Computed values

In experiments on Ge (Fd-3m), the volume is 22.64 Å³/atom (298 K, diffraction). GFN1-xTB (tight binding) gives beta-tin Ge (space group I41/amd) a mean atomic volume of 19 Å^3/atom. PBE gives Hg₂Ca₃ (space group P4/mbm) (-0.75% biaxial strain in the (110) plane) a (110) out-of-plane strain of 0.712 %. PBE predicts that Co₅Rh₂Ru₂Ta₃ (space group Pmm2) (-3% biaxial strain in the (001) plane) has a d_max from Rh to its first coordination shell of 2.708 angstrom and a (001) out-of-plane strain of 3.216 %. PBE predicts that Y6ScAlN8 (space group C2/m) (+0.5% biaxial strain in the (001) plane) has a theoretical min. direct gap of 0.490 eV. optB86b-vdW predicts that ordered In₀.₇₅Ga₀.₂₅ (space group Cmmm) has an enthalpy of formation of 0.0 eV per atom. MACE-MPA-0 (machine-learned potential) predicts that Ni₃PdGe₄ (space group Pm) has an enthalpy of formation of -0.3 eV per atom. HSE06@PBE gives TaSbO₅ (space group P1) (P1 order with 33% unlike pairs) a theoretical band gap Eg of 3.7 eV. PBE gives a sheet of HfZrSe4 (+3% uniaxial strain along a shortest lattice vector) a theoretical min. direct gap of 0.606 eV.